ilmenite-type calcium stannate, Co atom occupying a Ca lattice site, 1/8 substitution; HSE06; calculated largest energy gap near the Fermi level 3.961 eV; calculated HOMO-LUMO gap 3.961 eV; total magnetic moment per cell 3 μB; maximum spin magnetic moment on a single atom 2.700 μB [lab value: undoped CaSnO3 (R-3): band gap = 4.4 eV (powder, optical absorption)]
SiO2 (silica) [Ibam, orthorhombic]; DD-r2SCANH; calculated largest energy gap near the Fermi level 10.24 eV; calculated HOMO-LUMO gap 10.24 eV [lab value: SiO2 (amorphous, fused silica): band gap = 8.9 eV]
Cd5Zn5S8Se2 [Cm], Te substituting for Se (site 2 of 2), 1 in 4; PBEsol; calculated largest energy gap near the Fermi level 0.818 eV; calculated HOMO-LUMO gap 0.818 eV
Cd3ZnS2Se2 [Cmm2, orthorhombic], neutral Cd vacancy (site 1 of 2), 32 atoms/cell; HSE06; calculated largest energy gap near the Fermi level 1.884 eV; calculated HOMO-LUMO gap 0.000 eV
perovskite zinc metagermanate [Pnma, orthorhombic], Sn atom occupying a Zn lattice site, 1/8 substitution; r2SCAN; calculated largest energy gap near the Fermi level 1.874 eV; calculated HOMO-LUMO gap 0.515 eV
RbCa2Cl5 [Immm, orthorhombic]; HSE06; calculated largest energy gap near the Fermi level 6.150 eV; calculated HOMO-LUMO gap 6.150 eV
CaLa2Se4 [I-42d, tetragonal]; r2SCAN+D3(BJ); calculated largest energy gap near the Fermi level 2.170 eV; calculated HOMO-LUMO gap 2.170 eV
ScInAl2N4 [R-3m, rhombohedral]; LDA; calculated largest energy gap near the Fermi level 1.251 eV; calculated HOMO-LUMO gap 1.251 eV
Al14GeP10Sb5 [C2, monoclinic]; HSE06; calculated largest energy gap near the Fermi level 0.848 eV; calculated HOMO-LUMO gap 0.274 eV; maximum spin magnetic moment on a single atom 0.133 μB
Hf2ZrSn2Se10 [P-1, triclinic], S atom occupying a Se lattice site (next to 1 Hf and 2 Sn), 1/20 substitution; HSE12s+SOC; calculated largest energy gap near the Fermi level 0.390 eV; calculated HOMO-LUMO gap 0.390 eV
zinc-blende lithium bromide; GW (G₀W₀@r2SCAN); calculated largest energy gap near the Fermi level 7.659 eV; calculated HOMO-LUMO gap 7.659 eV [lab value: LiBr (NaCl structure, Fm-3m): band gap = 7.6 eV]
ilmenite-type magnesium titanate, Cd atom occupying a Ti lattice site, 25% Cd substitution; PBEsol; calculated largest energy gap near the Fermi level 2.553 eV; calculated HOMO-LUMO gap 0.271 eV [lab value: undoped MgTiO3 (R-3): band gap = 3.7 eV (298 K)]
EuI2 [P21/c], Cl substituting for I (4-fold site), 1 in 16; PBEsol; calculated largest energy gap near the Fermi level 0.880 eV; calculated HOMO-LUMO gap 0.880 eV
GaAl5Sb6 [R3, rhombohedral], neutral antisite Ga on the Al sublattice (site 2 of 3), 48 atoms/cell; HSE06; calculated largest energy gap near the Fermi level 1.296 eV; calculated HOMO-LUMO gap 1.296 eV
RbZn2BO3Br2 [R32, rhombohedral], S atom occupying a Br lattice site, 1/8 substitution; HSE06; calculated largest energy gap near the Fermi level 2.980 eV; calculated HOMO-LUMO gap 1.572 eV; total magnetic moment per cell 1 μB; maximum spin magnetic moment on a single atom 0.526 μB [lab value: undoped RbZn2BO3Br2 (R32): optical gap = 5.79 eV (UV absorption edge)]
MgCd4Hg3S8 [P3m1, trigonal], neutral antisite Hg on the Cd sublattice (site 4 of 4), 48 atoms/cell; SCAN; calculated largest energy gap near the Fermi level 0.587 eV; calculated HOMO-LUMO gap 0.587 eV
ScCuSe2 [P3m1, trigonal], I atom occupying a Se lattice site (3-fold site), 1/18 substitution; HSE06; calculated largest energy gap near the Fermi level 1.745 eV; calculated HOMO-LUMO gap 0.000 eV
Rb2CdSn [Cmcm, orthorhombic]; HSE06; calculated largest energy gap near the Fermi level 0.549 eV; calculated HOMO-LUMO gap 0.549 eV
GeAs2Te4 [R-3m, rhombohedral], Bi atom occupying an As lattice site, 25% Bi substitution; HSEsol; calculated largest energy gap near the Fermi level 0.532 eV; calculated HOMO-LUMO gap 0.532 eV
Cu2HfBr6 [R-3], neutral Hf vacancy, 36-atom cell; DD-r2SCANH; calculated largest energy gap near the Fermi level 1.597 eV; total magnetic moment per cell 4 μB; maximum spin magnetic moment on a single atom 0.394 μB
CaGe2O5 [P-1]; RS-DDH; calculated largest energy gap near the Fermi level 5.668 eV; calculated HOMO-LUMO gap 5.668 eV
Tl2Se3 (thallium(III) selenide) [P-1, triclinic], S atom occupying a Se lattice site (site 2 of 2), 1/18 substitution; PBEsol; calculated largest energy gap near the Fermi level 0.520 eV; calculated HOMO-LUMO gap 0.520 eV
ScIn2N3 [Immm, orthorhombic]; r2SCAN+SOC; calculated largest energy gap near the Fermi level 1.281 eV; calculated HOMO-LUMO gap 1.281 eV
Cd3Hg2ZnS6 [P3m1, trigonal], neutral S vacancy (next to 3 Cd and 1 Hg), 48 atoms/cell; HSE06; calculated largest energy gap near the Fermi level 1.536 eV; calculated HOMO-LUMO gap 1.536 eV